Computed values

With HSE06, we obtain for MoSiGe (P3212) (+0.75% biaxial strain in the (0001) plane) a cell volume per atom of 14.1 Å³ per atom.
Calculations on Ba3SrPt4Ni4 (Pmm2) with GGA-PBEsol yield a cell volume per atom of 18.6 Å³ per atom.
With HSE06, we obtain for Ga3NPAs (Cm) a cell volume per atom of 17.6 Å³ per atom.
With optB86b-vdW, we obtain for SnPb4S2Te3 (Cm) a cell volume per atom of 30.4 Å³ per atom.
With LDA, we obtain for TiIrRhGa (F-43m) a cell volume per atom of 13.8 Å³ per atom.
Calculations on the cesium barium mercury antimonide CsBaHgSb (F-43m) with MS2 yield a cell volume per atom of 39.6 Å³ per atom.
Calculations on Mo2O2BrCl7 (P1) with rVV10 yield a cell volume per atom of 23.4 Å³ per atom.
With PBE0+SOC, we obtain for Fr3HBrCl (C2/m) a cell volume per atom of 44.7 Å³ per atom.
Calculations on Ga2AlP3 (I-4m2) with GFN1-xTB (tight binding) yield a cell volume per atom of 22.1 Å³ per atom.
With GGA-PBEsol, we obtain for the cesium erbium sulfide CsErS2 (R-3m) a cell volume per atom of 27.7 Å³ per atom.
With PET-OMat-S (machine-learned potential), we obtain for Cd3MgS2Se2 (R3m) (under biaxial strain of +2% in the (0001) plane) a cell volume per atom of 22.1 Å³ per atom.
Measurements on K2S (Fm-3m) find a volume of 33.65 Å³/atom (diffraction). With vdW-DF-C09, we obtain for K2S (potassium sulfide) (Fm-3m) a cell volume per atom of 32.8 Å³ per atom.
Calculations on the Nb-Ru compound Nb2Ru (Fmmm) with r²SCAN+D3(BJ)+SOC yield a cell volume per atom of 16.3 Å³ per atom.
With GGA-PBEsol, we obtain for In7N2P4As (R3m) (uniaxially strained by -2.25% along [11-20]) a cell volume per atom of 22.6 Å³ per atom.
With PET-OMat-S (machine-learned potential), we obtain for ordered BaS0.25Se0.75 (Cmmm) a cell volume per atom of 36.4 Å³ per atom.
Calculations on ordered AlP0.75Sb0.25 (Amm2) with GGA-PBEsol yield a cell volume per atom of 22.4 Å³ per atom.
Calculations on CH (P-3m1) with rev-vdW-DF2 yield a cell volume per atom of 6.4 Å³ per atom.
Calculations on the Ti-Pt-Ag compound Ti4PtAg (P4/mmm) with AM05 yield a cell volume per atom of 16.2 Å³ per atom.
Calculations on the Zn-Ga-Al compound Zn2GaAl2 (I4/mmm) with LDA yield a cell volume per atom of 16.9 Å³ per atom.
Calculations on ordered Sn1.5Si1.5Pb (P3m1) with PBEsol+D3(BJ) yield a cell volume per atom of 29.6 Å³ per atom.
With rVV10, we obtain for ZrTi2Se6 (R-3) a cell volume per atom of 23.7 Å³ per atom.
With PET-OMat-S (machine-learned potential), we obtain for the Ti-Ag compound TiAg5 (P4/mmm) a cell volume per atom of 17.7 Å³ per atom.
With LDA, we obtain for Sr2SCl2 (R-3m) a cell volume per atom of 27.0 Å³ per atom.
As measured, unstrained VPt3 (Pm-3m) has a volume of 14.49 Å³/atom (diffraction). With HSE06, we obtain for VPt3 (Pm-3m) (-1.5% uniaxial strain along [001]) a cell volume per atom of 14.8 Å³ per atom.
With r²SCAN, we obtain for the Rh-Ni-Cd compound RhNiCd2 (P4/mmm) a cell volume per atom of 15.5 Å³ per atom.
Experiment gives unstrained SiO2 (C2/c) a volume of 12.67 Å³/atom (298 K, diffraction). Calculations on moganite (silica) (under biaxial strain of -1.5% in the (100) plane) with non-SCC DFTB (tight binding) yield a cell volume per atom of 12.2 Å³ per atom.
With SevenNet-0 (machine-learned potential), we obtain for hexagonal MnCoGe (P63/mmc) a cell volume per atom of 12.4 Å³ per atom.
Calculations on BaCaAu2P2 (P-3m1) with PET-OMAD-S (machine-learned potential) yield a cell volume per atom of 22.4 Å³ per atom.
With GGA-PBEsol, we obtain for the indium gallium aluminum nitride InGaAl3N5 (R3m) a cell volume per atom of 11.6 Å³ per atom.
Calculations on the magnesium thallium bismuth chloride MgTlBiCl6 (P312) (under biaxial strain of -1.2% in the (11-20) plane) with r²SCAN+rVV10+SOC yield a cell volume per atom of 29.6 Å³ per atom.
Calculations on Ac2Cs2SeS3 (Pm) (uniaxially strained by -0.8% along [100]) with GGA-PBEsol yield a cell volume per atom of 34.6 Å³ per atom.
With r²SCAN, we obtain for SnSiC (P-3m1) a cell volume per atom of 17.9 Å³ per atom.